DFT results

When SrZrO3 in P4/mbm is calculated with DFT (PBEsol), the compression modulus is 155 GPa. Measurements on SrZrO3 (Pnma) find a bulk modulus of 157 GPa (powder, quoted from McKnight et al. and Knight and Bull). We ran DFT (PBE) on TiMo in Imma and found that its D_calc is 7.425 g/cm3, its average nearest-neighbour interatomic distance is 2.681 Å, its a is 3.174 Å, its b is 4.474 Å, its c-axis length is 9.061 Å and its mean Ti-site bond distance (CN = 8) is 2.794 Å. We ran revPBE on zinc-blende GaSb in F-43m ((110)-plane biaxial strain: +2.4%) (remark: doubtful) and found that its average in-plane stress (tensile positive) is 2.162 GPa. When stishovite (SiO2) in P4_2/mnm is calculated with optB88-vdW, the harmonic average of the effective mass of holes over crystal directions is 1.282 m_e.